HSE06 gives Mo5Co3Ni2 (Cm) (at 10 GPa) a volume of 12 Å³/atom.
r2SCAN gives ZrNb2VN4 (P2/m) (spins alternating (001) planes) a volume of 11 Å³/atom.
r2SCAN+D4 predicts that C28H12F4N4O2S2 (P-1) (at 3 GPa) has a volume of 10 Å³/atom. Experiment gives C28H12F4N4O2S2 (P-1) at ambient pressure a volume of 11.58 Å³/atom (298 K, diffraction).
vdW-DF2 gives hexabromodisilane (R-3) a volume of 34 Å³/atom. When SiBr3 (C2/m) is measured, the volume is 33.76 Å³/atom (173 K, diffraction).
r2SCAN gives Os4Al (I4/m) a volume of 14 Å³/atom.
PET-OMAD-S (machine-learned potential) predicts that Cu3Al2Sn (Amm2) has a volume of 15 Å³/atom.
PBEsol gives ordered Hf1.5Ti0.5Fe (Amm2) a volume of 16 Å³/atom.
HSE06 gives ordered IrRh2Al1.5Ga1.5 (Pmmm) (+0.8% uniaxial strain along [100]) a volume of 13 Å³/atom.